| Crystal | Symmetry | Case | Method | Remark | Result | experiment |
|---|---|---|---|---|---|---|
| hexagonal La2O3 | - | - | r2SCAN+SOC | - | volume 16.4 Å³/atom | La2O3 (Ia-3): volume = 18.62 Å³/atom (diffraction) |
| CdMg2S3 | P3m1 | - | LDA | - | theoretical electronic band gap 1.89 eV | - |
| orthorhombic CaYGaSi | Amm2 | - | PBEsol | - | electrical resistivity at 300 K 61.7 μΩ cm | - |
| tetragonal CuPS3 | P4_2/mnm | at 2 GPa | HSE06 | - | theoretical smallest direct gap 2.441 eV | CuPS3 (P42/mnm) at ambient pressure: band gap = 2.2 eV (298 K, UV-vis diffuse reflectance) |
| cubic Sr2IrNiO6 | - | - | rev-vdW-DF2+SOC | - | highest spin moment of any atom 0.002 Bohr magnetons | - |
| hexagonal ScTa5 | P-62m | - | LAK | - | E_f 0.26 eV atom⁻¹ | - |
| triclinic Mg2HgSeTe2 | P1 | - | HSE06 | - | theoretical electronic band gap 1.86 eV | - |
| Ge2Te5 | C2/m | - | r2SCANh | - | theoretical smallest direct gap 0.720 eV | - |
| tetragonal Cs2AgF5 | P4/mmm | - | r2SCAN | - | volume 22.3 Å³/atom | - |
| tetragonal NiRh2Zn3 | P4/mmm | - | SevenNet-0 (machine-learned potential) | - | bulk modulus B0 176 GPa | - |
| ZrTiNb2N4 | Pmmm | on the lattice of ZrTiV2N4 | HSE06 | - | theoretical electronic band gap 0.00 eV | - |
| BaSrCu2Sb2 | Imm2 | - | rev-vdW-DF2 | doubtful: it includes the strain energy of another functional's geometry | E_f -0.68 eV atom⁻¹ | - |